When L12 scandium trialuminide is calculated with PET-MAD (a learned potential that was trained on r²SCAN), at its own relaxed structure and not DFT's, the volume is 17.2 Å³/atom.
When ScCl3 (space group R-3) is calculated with LAK, the lattice constant a is 6.427 Å and the lattice constant c is 17.574 Å. When it is measured, a = 6.38, c = 17.78 Å (α-TiCl3 type, X-ray diffraction).
When BaMnF4 (space group Cmc21) is calculated with r²SCAN+rVV10, Reuss's bound, as under hydrostatic pressure, the bulk modulus is 53 GPa.
We ran r²SCAN+D3 on Ba3P3O10Cl (space group Pca21) and found that its formation energy is -2.98 eV/atom.
We ran vdW-DF2 on potassium cyanide (space group Pmmn) and found that its lattice constant a is 4.193 Å, its lattice constant b is 6.152 Å and its lattice constant c is 5.338 Å. Experiment gives KCN (Pmmn) a = 4.192 Å (5 K, neutron powder diffraction, on the paper's own axes).
We ran BEEF-vdW on monoclinic digallium trisulfide (space group Cc) (remark: without LO-TO splitting) and found that its highest zone-center phonon frequency is 379 cm-1. Experiment gives it a highest zone-centre phonon of 407 cm⁻¹ (powder, Raman scattering).
When β-gallium monosulfide (space group P63/mmc) is calculated with r²SCAN+D3, the formation energy is -0.78 eV/atom. As measured, it has a formation enthalpy of -194.1 kJ/mol (298 K).
We ran MS2 on cobalt monoboride (space group Pnma) and found that its formation energy is -0.20 eV/atom.
When Heusler Ni2HfGa is calculated with r²SCAN+D4, the net magnetic moment is 0.00 μB/atom.
We ran RPBE on BaSm2ZnO5 (space group Pnma) and found that its volume is 15.4 Å³/atom. Experimentally, it has a volume of 14.59 Å³/atom (diffraction).
When CrB-type nickel monoboride is calculated with optB86b-vdW, the volume is 8.0 Å³/atom. When it is measured, the volume is 8.02 Å³/atom (diffraction).
We ran revPBE+D3 on CsDyCdSe3 (space group Cmcm) and found that its volume is 30.7 Å³/atom. Experimentally, CsDyCdSe3 (Cmcm) has a volume of 31.00 Å³/atom (153 K, diffraction).
We ran BEEF-vdW on C16 Zr2Ni (space group I4/mcm) and found that its longitudinal speed of sound is 4.48 km/s, its transverse speed of sound is 1.64 km/s and its Debye temperature is 205 K. Experiment gives Zr2Ni (I4/mcm) a longitudinal speed of sound of 4.3 km/s (tetragonal CuAl2-type, 300 K, ultrasonic sound velocity), a transverse speed of sound of 1.801 km/s (tetragonal CuAl2-type, 300 K, ultrasonic sound velocity) and a Debye temperature of 216 K (CuAl2 type).
When MnP-type PtGe (space group Pnma) is calculated with vdW-DF-cx, the volume is 16.3 Å³/atom. As measured, it has a volume of 16.08 Å³/atom (diffraction).
When FeCr2O4 (space group Fd-3m) is calculated with vdW-DF2, the volume is 11.2 Å³/atom. In experiments on it, the volume is 10.50 Å³/atom (diffraction).
When titanite-type CaSi2O5 (space group C2/c) is calculated with r²SCANh, the bulk modulus is 186 GPa. Experimentally, CaSi2O5 (C2/c) has a bulk modulus of 178.2 GPa (titanite structure, A2/a, isothermal, high-pressure phase, K' fixed at 4, high-pressure X-ray diffraction).